DFT results

With r2SCAN+D3(BJ), we obtain for B1 LaS a V/N of 25.1 Å³ per atom. Measurements on LaS (Fm-3m) find a volume of 25.08 Å³/atom (diffraction). With SevenNet-0 (machine-learned potential), we obtain for SrCaCo4As4 [C2/m] a V/N of 17.7 Å³ per atom.